La3Sc2AsS6 (space group Cmc2_1) by r2SCAN+rVV10 => cell volume per atom 24.7 Å³ per atom
K4Hg2PoSe (space group Amm2) by r2SCAN+rVV10 => cell volume per atom 36.5 Å³ per atom
Ca2BiO2(AsO4) (space group Cmc21) by DFT-r2SCAN => cell volume per atom 14.7 Å³ per atom [experimental value: volume = 14.75 Å³/atom (diffraction)]
ordered AlAs0.5P0.5 (space group P-4m2) by DFT-r2SCAN => cell volume per atom 21.7 Å³ per atom